{"formula": "tetragonal Pt₅Ir₄(110) slab", "sg": "I4/mmm, No. 139", "case": "d_slab = 11.7 Å", "xc": "r2SCAN", "calculated electronic band gap [eV]": 0.0}
{"formula": "tetragonal Ni₄Co₃Mo(100) slab", "sg": "I4/mmm, No. 139", "case": "d_slab = 8.7 Å", "xc": "r2SCAN", "calculated electronic band gap [eV]": 0.0}
{"formula": "Cd4HgSSe4", "sg": "Imm2", "case": "(100) surface, 6.4 Å film", "xc": "PBEsol", "calculated electronic band gap [eV]": 1.2}
{"formula": "monoclinic AlAg₃(001) slab", "sg": "C2/c, No. 15", "case": "d_slab = 11.7 Å", "xc": "HSE06", "calculated electronic band gap [eV]": 0.0}
{"formula": "rhombohedral Cu₃Ni₂Mg(0001) slab", "sg": "R3̄m, No. 166", "case": "d_slab = 18.8 Å", "xc": "r²SCAN+rVV10", "calculated electronic band gap [eV]": 0.0}
{"formula": "Sr2Au3Ag", "sg": "Fmmm", "xc": "vdW-DF", "calculated electronic band gap [eV]": 0.0}
{"formula": "monoclinic Sc₅YS₆(010) slab", "sg": "C2/m, No. 12", "case": "d_slab = 16.5 Å", "xc": "PBEsol", "calculated electronic band gap [eV]": 0.0}
{"formula": "monoclinic LaBS₃", "sg": "P2₁/m, No. 11", "xc": "HSE06", "calculated electronic band gap [eV]": 2.3, "experiment": "LaBS3 (Pna21): band gap 3.18 eV"}
{"formula": "Zr2Ni4GaSb", "sg": "P-3m1", "case": "(10-10) surface, 10.7 Å film", "xc": "HSE03+SOC", "calculated electronic band gap [eV]": 0.0}
{"formula": "tetragonal Pt₇V", "sg": "I4/mmm, No. 139", "xc": "PBEsol", "calculated electronic band gap [eV]": 0.0}
{"formula": "Ti2PdCu2Zn2", "sg": "R-3m", "xc": "r2SCAN", "calculated electronic band gap [eV]": 0.0}
{"formula": "Cu8GaGe2", "sg": "Immm", "xc": "LDA", "calculated electronic band gap [eV]": 0.0}